BrF4Li in I-4, no. 82 was studied in DFT (r2SCAN), where its calculated widest DOS gap near the Fermi level EF equals 3.838 eV and its calculated ε(lowest unoccupied) − ε(highest occupied) equals 3.838 eV.
A neutral P vacancy (VP) (site 1 of 6) in Al5As2Ga3P6 in Pm, no. 6 (supercell of 32 atoms) was studied in DD-r2SCANH (remark: doubtful: a hybrid seldom loses a moment, so this one has probably kept a false state from its start), where its calculated widest DOS gap near the Fermi level EF equals 1.405 eV, its calculated ε(lowest unoccupied) − ε(highest occupied) equals 0.000 eV, its net magnetic moment of the simulation cell (spin only) equals 0.000 μ_B and its highest spin moment of any atom equals 0.000 μ_B.
Within HSE06@PBE, Hf substituting for Zr in ZrO2 in Pca21 (1 in 8) is found to have a calculated widest DOS gap near the Fermi level EF of 5.866 eV and a calculated ε(lowest unoccupied) − ε(highest occupied) of 5.866 eV. Experiment gives undoped ZrO2 (phase not stated) a band gap of 5.8 eV (indirect).
Within GW (G0W0@PBEsol), the gallium aluminum arsenide Ga4Al3As7 in Imm2, no. 44 is found to have a calculated widest DOS gap near the Fermi level EF of 1.732 eV and a calculated ε(lowest unoccupied) − ε(highest occupied) of 1.732 eV.
Within hybrid DFT (HSE06), a Ge atom occupying an As lattice site (GeAs) (site 2 of 2) in As2Ga6P3Sb in Cm, no. 8 (1-in-6 replacement) is found to have a calculated widest DOS gap near the Fermi level EF of 0.765 eV and a calculated ε(lowest unoccupied) − ε(highest occupied) of 0.000 eV.
A Cl atom occupying a Se lattice site (ClSe) (3-fold site) in orthorhombic Sb2Se3 in Pnma, no. 62 (1-in-24 replacement) was studied in rev-vdW-DF2, where its calculated widest DOS gap near the Fermi level EF equals 0.681 eV and its calculated ε(lowest unoccupied) − ε(highest occupied) equals 0.000 eV. Experimentally, undoped Sb2Se3 (Pnma) has a band gap of 1.2 eV (300 K).
Hf substituting for La (7-fold site) in La2SiO5 in P21/c (1 in 8) was studied in hybrid DFT (HSE06), where its calculated widest DOS gap near the Fermi level EF equals 4.873 eV, its calculated ε(lowest unoccupied) − ε(highest occupied) equals 1.198 eV and its net magnetic moment of the simulation cell (spin only) equals 1 μ_B. Measurements on La2SiO5 (P21/c) find an optical gap of 4.94 eV (undoped, indirect Tauc plot, diffuse reflectance).
A Ru atom occupying a Fe lattice site (RuFe) in lithium lanthanum iron oxide LiLa2FeO6 in R-3, no. 148 (1-in-4 replacement) was studied in r2SCANh (remark: not the ground state), where its calculated widest DOS gap near the Fermi level EF equals 2.007 eV, its calculated ε(lowest unoccupied) − ε(highest occupied) equals 2.007 eV, its net magnetic moment of the simulation cell (spin only) equals 12 μ_B and its highest spin moment of any atom equals 2.622 μ_B.
A neutral Sn vacancy (VSn) in a sheet of tin titanium oxide SnTiO3 (supercell of 30 atoms) was studied in DFT (r2SCAN), where its calculated widest DOS gap near the Fermi level EF equals 2.555 eV and its calculated ε(lowest unoccupied) − ε(highest occupied) equals 2.555 eV.
A neutral Cd-on-Ag antisite in RbAg3CdC6N6 in P312 (34-atom cell) was studied in DFT (PBEsol), where its calculated widest DOS gap near the Fermi level EF equals 1.750 eV and its calculated ε(lowest unoccupied) − ε(highest occupied) equals 0.000 eV.
Within hybrid DFT (HSE06), a Hf atom occupying a La lattice site (HfLa) in barium lanthanum oxide BaLa2O4 in Fd-3m, no. 227 (1-in-8 replacement) is found to have a calculated widest DOS gap near the Fermi level EF of 4.503 eV and a calculated ε(lowest unoccupied) − ε(highest occupied) of 0.000 eV.
Within HSEsol, a Ga atom occupying a Ni lattice site (GaNi) (site 2 of 3) in barium nickel oxide Ba6Ni5O15 in R32, no. 155 (1-in-5 replacement) is found to have a calculated widest DOS gap near the Fermi level EF of 1.449 eV, a calculated ε(lowest unoccupied) − ε(highest occupied) of 0.673 eV, a net magnetic moment of the simulation cell (spin only) of 1 μ_B and a highest spin moment of any atom of 0.527 μ_B.
Within r2SCAN0, a Li atom occupying a Ga lattice site (LiGa) in indium gallium zinc oxide InGaZnO4 in R3m, no. 160 (1-in-7 replacement) is found to have a calculated widest DOS gap near the Fermi level EF of 2.481 eV, a calculated ε(lowest unoccupied) − ε(highest occupied) of 0.978 eV, a net magnetic moment of the simulation cell (spin only) of 2 μ_B and a highest spin moment of any atom of 0.431 μ_B. When undoped InGaZnO4 (R-3m) is measured, the band gap is 3.5 eV (single crystal).
Within PBE0, a Sr atom occupying a Ba lattice site (Sr_{Ba}) in barium vanadium oxide BaV3O8 in P21/m, no. 11 (1-in-4 replacement) (remark: doubtful) is found to have a calculated widest DOS gap near the Fermi level EF of 3.553 eV.
A neutral Se vacancy (VSe) (site 1 of 2) in Pb6S2Se3Te in P-3m1, no. 164 (supercell of 48 atoms) was studied in hybrid DFT (HSE06), where its calculated widest DOS gap near the Fermi level EF equals 0.606 eV and its calculated ε(lowest unoccupied) − ε(highest occupied) equals 0.606 eV.
Within hybrid DFT (HSE06), a Sb atom occupying a P lattice site (SbP) (site 2 of 2) in Cu2MgO8P2 in P1, no. 1 (1-in-8 replacement) (remark: doubtful) is found to have a calculated widest DOS gap near the Fermi level EF of 3.669 eV.
Within TPSS, rhombohedral Al4C3 in R-3m is found to have a calculated widest DOS gap near the Fermi level EF of 1.291 eV and a calculated ε(lowest unoccupied) − ε(highest occupied) of 1.291 eV. As measured, it has a band gap of 3.0 eV (approximate value).
Within hybrid DFT (HSE06), a Cd atom occupying an In lattice site (CdIn) (next to 1 Cl and 5 I) in ordered InCl0.25I0.75 in Cmmm, no. 65 (1-in-16 replacement) (remark: doubtful: the cells may differ in a second way, such as a distortion that only some of them made, so their differences needn't come from the stated change) is found to have a calculated widest DOS gap near the Fermi level EF of 0.695 eV and a calculated ε(lowest unoccupied) − ε(highest occupied) of 0.695 eV.
Within HSEsol, V5O12 in P1 (remark: doubtful) is found to have a calculated widest DOS gap near the Fermi level EF of 1.919 eV.
Within hybrid DFT (HSE06), cotunnite HfO2 is found to have a calculated widest DOS gap near the Fermi level EF of 5.012 eV and a calculated ε(lowest unoccupied) − ε(highest occupied) of 5.012 eV. In experiments on HfO2 (phase not stated), the band gap is 6.0 eV.
A neutral Se vacancy (VSe) (site 7 of 7) in HfS3Se7Sn4 in P3m1, no. 156 (supercell of 45 atoms) was studied in r2SCAN+D3(BJ), where its calculated widest DOS gap near the Fermi level EF equals 0.420 eV and its calculated ε(lowest unoccupied) − ε(highest occupied) equals 0.420 eV.
Within r2SCAN+D3(BJ)-ATM, an As atom occupying a N lattice site (AsN) (next to 1 Al, 1 Ge and 2 Mg) in Al2GeMgN4 in Pm, no. 6 (1-in-16 replacement) is found to have a calculated widest DOS gap near the Fermi level EF of 1.243 eV and a calculated ε(lowest unoccupied) − ε(highest occupied) of 1.243 eV.
Within hybrid DFT (HSE06), Hf substituting for Sc in ScGeTaO6 in P42nm (1 in 4) is found to have a calculated widest DOS gap near the Fermi level EF of 3.677 eV and a calculated ε(lowest unoccupied) − ε(highest occupied) of 0.000 eV.
Within DD-r2SCANH, a neutral native Li interstitial (Li_{i}) in cesium lithium manganese telluride CsLiMnTe2 in I-4m2, no. 119 (supercell of 45 atoms) (remark: not the ground state) is found to have a calculated widest DOS gap near the Fermi level EF of 2.238 eV, a calculated ε(lowest unoccupied) − ε(highest occupied) of 0.520 eV, a net magnetic moment of the simulation cell (spin only) of 44 μ_B and a highest spin moment of any atom of 4.492 μ_B.
A neutral P-on-Sb antisite in Al6P2As3Sb in P3m1 (48-atom cell) was studied in hybrid DFT (HSE06), where its calculated widest DOS gap near the Fermi level EF equals 1.514 eV and its calculated ε(lowest unoccupied) − ε(highest occupied) equals 1.514 eV.
A P atom occupying a Se lattice site (PSe) in cesium chromium selenide CsCrSe2 in R-3m, no. 166 (1-in-14 replacement) was studied in DFT (PBEsol), where its calculated widest DOS gap near the Fermi level EF equals 0.313 eV and its calculated ε(lowest unoccupied) − ε(highest occupied) equals 0.255 eV.
Within DFT (PBEsol), Ti substituting for V in Sr2VN3 in C2/c (1 in 4) is found to have a calculated widest DOS gap near the Fermi level EF of 1.554 eV and a calculated ε(lowest unoccupied) − ε(highest occupied) of 0.000 eV.
Within DD-r2SCANH, B2 FK is found to have a calculated widest DOS gap near the Fermi level EF of 12.03 eV and a calculated ε(lowest unoccupied) − ε(highest occupied) of 12.03 eV. In the lab, FK (NaCl structure, Fm-3m) shows a band gap of 11.0 eV (approximate value).
AsCs3Fe3Li3S5 in P1, no. 1 (pair arrangement: intermediate) was studied in DFT (r2SCAN), where its calculated widest DOS gap near the Fermi level EF equals 0.442 eV and its calculated ε(lowest unoccupied) − ε(highest occupied) equals 0.000 eV.
Within HSE06+D3(BJ), 2H ε-GaSe is found to have a calculated widest DOS gap near the Fermi level EF of 1.693 eV and a calculated ε(lowest unoccupied) − ε(highest occupied) of 1.693 eV. Experiment gives it a band gap of 1.95 eV (epsilon (2H) layered polytype, optical absorption).
Within hybrid DFT (HSE06), ordered Sn0.1875Si0.3125Ge0.5 in I-4, no. 82 is found to have a calculated widest DOS gap near the Fermi level EF of 0.947 eV and a calculated ε(lowest unoccupied) − ε(highest occupied) of 0.947 eV.
Within r2SCAN+rVV10, a Cd atom occupying a Mg lattice site (CdMg) in MgO3Si post-perovskite (1-in-6 replacement) is found to have a calculated widest DOS gap near the Fermi level EF of 5.165 eV and a calculated ε(lowest unoccupied) − ε(highest occupied) of 5.165 eV. When undoped MgO3Si (enstatite, Pbca) is measured, the band gap is 8.8 eV (300 K, normal-incidence specular reflectance).